r2SCAN predicts that Co2Bi3O7 [Cmc21] has a magnetic moment of 0.4 μB/atom.
HSE06 predicts that SrMn2As2 [P-3m1] (spins ferromagnetic) has a magnetic moment of 1.8 μB/atom.
PBE gives KFeSe2 [C2/c] (remark: not the ground state) a magnetic moment of 0.7 μB/atom.
WC gives NiAuPtFe [Pmmm] a magnetic moment of 0.0 μB/atom.
PBE predicts that Mn3SiC [I4/mcm] has a magnetic moment of 0.2 μB/atom.
HSEsol predicts that NiFeBa4O8 [Pc] (+1.5% biaxial strain in the (001) plane) has a magnetic moment of 0.4 μB/atom.
WC predicts that TiBiAl2O6 [R3] (on the lattice of TiBiFe2O6) has a magnetic moment of 0.1 μB/atom.
rVV10 predicts that FeCl2 [C2/m] (on the lattice of MnCl2) has a magnetic moment of 0.0 μB/atom. In experiments on unstrained FeCl2 (R-3m), the saturation moment per atom is 1.467 μB (single crystal, in a saturating field, 4.2 K, saturation magnetisation above the metamagnetic transition).